Computed values

Crystal & Symmetry & Case & expt. & Method & Remark & Result \\
\hline
Sr2Zn2Sb2O & P63/mmc & neutral Sr antisite on the Zn site, 42-atom cell, from the pure elements & - & r2SCAN meta-GGA & - & E_f 0.50 eV \\
MnAu3Cu4 & Pmma & Pt dopant on a Cu site (site 1 of 2), 1 in 16 & - & r2SCAN meta-GGA & - & N(E) within ~0.4 eV of E_F 0.329 states/eV per atom; spin polarisation near the Fermi level -13.26 %; cell spin magnetic moment 17.28 μ_B; maximum atom-resolved spin moment 4.205 μ_B \\
L12 TiCo3 & Pm-3m & (311) surface, 6.4 Å film & - & r2SCAN+rVV10 & doubtful & E_vac − E_F 4.20 eV \\
Cs2Cu2SSe & Amm2 & (010) slab, 10.7 Å film & - & r2SCAN+SOC & doubtful: it includes the strain energy of another functional's geometry & surface energy per unit area 0.26 J m⁻² \\
Ca3FeN3 & Cmcm & (001) slab, 12.4 Å film & - & HSE06 hybrid DFT & doubtful: it includes the strain energy of another functional's geometry & surface energy per unit area 0.93 J m⁻² \\
Ta4Mn5Al & P4/mmm & - & - & SOGGA & - & N(E) within ~0.4 eV of E_F 0.668 states/eV per atom; spin polarisation near the Fermi level -39.00 %; maximum atom-resolved spin moment 1.000 μ_B \\
HfTaC2 & P4/nmm & (110) slab, 11.3 Å film & - & DFT-LDA & - & E_vac − E_F 3.64 eV \\
Ir2ZnGa & Fm-3m & neutral Ir antisite on the Zn site, 32-atom cell, from the pure elements & - & r2SCAN meta-GGA & doubtful & E_f 2.00 eV \\
Cu2SnS3 & Cc & - & volume = 20.06 Å³/atom (293 K, diffraction) & r2SCAN meta-GGA & - & volume per atom 20.0 Å³/atom \\
LiScPb2O6 & R3 & neutral O interstitial, 40-atom cell & - & r2SCAN meta-GGA & - & calculated largest energy gap near the Fermi level 0.990 eV; calculated HOMO-LUMO gap 0.990 eV \\
Ti4Co7Ge6 & Im-3m & neutral Ti antisite on the Co site (4-fold site), 34-atom cell & - & DFT (PBEsol) & - & N(E) within ~0.4 eV of E_F 0.747 states/eV per atom; spin polarisation near the Fermi level 1.53 %; cell spin magnetic moment 1.228 μ_B; maximum atom-resolved spin moment 0.292 μ_B \\
YNbN2O & Pmc21 & - & - & HSE06 hybrid DFT & - & heat of formation -1.96 eV atom⁻¹ \\
HfSn4SSe9 & Cm & two-dimensional crystal, 2 layers & - & r2SCAN+D3(BJ) & - & energy of cleavage 0.33 J m⁻² \\
CsRbO2Cl & Cm & (010) slab, 9.7 Å film & - & r2SCAN meta-GGA & - & average nearest-neighbor distance 2.326 Å; film thickness measured between the outermost atomic centers 7.390 Å; smallest interatomic separation 1.314 Å \\
YCo2SiP & I4mm & S dopant on a P site, 1 in 5 & - & optB86b-vdW & - & N(E) within ~0.4 eV of E_F 0.649 states/eV per atom; spin polarisation near the Fermi level 12.27 %; cell spin magnetic moment 3.619 μ_B; maximum atom-resolved spin moment 0.403 μ_B \\
TiCo & Cmcm & (001) surface, 6.0 Å film & - & HSE12 & doubtful: it includes the strain energy of another functional's geometry & surface energy per unit area 2.74 J m⁻² \\
LaTiMnB2 & F222 & - & - & BLYP & - & net spin moment 0.27 μB/atom \\
ordered Sn0.8Ge0.2Te & I4 & - & - & DFT-LDA & - & calculated E_g 0.54 eV \\
LaY2ScIn4 & R-3m & - & - & PET-OMAD-S (machine-learned potential) & - & softest optical mode frequency at q = 0 (negative if unstable) 54.61 cm-1 \\
L12 FePd3 & Pm-3m & Au dopant on a Pd site, 1 in 24 & - & r2SCAN meta-GGA & doubtful & cell spin magnetic moment 35.23 μ_B \\
AuAgCuIn & P3m1 & (11-20) slab, 7.5 Å film & - & SOGGA & - & calculated E_g 0.00 eV \\
VSb2Se4 & P-1 & Ti dopant on a vanadium site (site 1 of 2), 1 in 4 & - & rVV10 & - & cell length a 3.983 Å; lattice parameter b 6.935 Å; cell length c 14.35 Å; avg. dopant–NN distance (6 neighbors) 2.683 Å; relative change in volume per atom 0.452 % \\
RbKCuAs & Ama2 & - & - & PET-OMat-S (machine-learned potential) & - & volume per atom 30.4 Å³/atom \\
Zr4C2TeSe & P-6m2 & (11-20) slab, 8.7 Å film & - & HSEsol & - & N(E) within ~0.2 eV of E_F 0.466 states/eV per atom \\
SnSi5C6 & R3 & N dopant on a C site (site 2 of 4), 1 in 24 & - & GFN1-xTB (tight binding) & - & calculated largest energy gap near the Fermi level 2.732 eV; calculated HOMO-LUMO gap 0.000 eV \\
Ti4NiGe3 & I4/mcm & (100) surface, 9.7 Å film & - & DFT (PBEsol) & - & average nearest-neighbor distance 2.503 Å; film thickness measured between the outermost atomic centers 8.961 Å; smallest interatomic separation 2.392 Å \\
PtNi3 & R-3m & (10-10) slab, 6.0 Å film & - & DFT-LDA & - & calculated E_g 0.00 eV \\
CaPd2GaGe & P4/nmm & (100) slab, 4.2 Å film & - & r2SCAN meta-GGA & - & calculated E_g 0.00 eV \\
Mg2CdZnSe4 & I-42m & - & - & TM & doubtful: it includes the strain energy of another functional's geometry & heat of formation -0.90 eV atom⁻¹ \\
Fe5NiAl6 & Cmmm & (010) slab, 6.0 Å film & - & MS-PBEl & doubtful: it includes the strain energy of another functional's geometry & surface energy per unit area 2.13 J m⁻² \\
TiTaCu & P4/nmm & - & - & OFR2 & doubtful: it includes the strain energy of another functional's geometry & heat of formation -0.07 eV atom⁻¹ \\
iron(II) diphosphate & C2/m & - & - & DFT-LDA & - & maximum atom-resolved spin moment 3.727 μ_B \\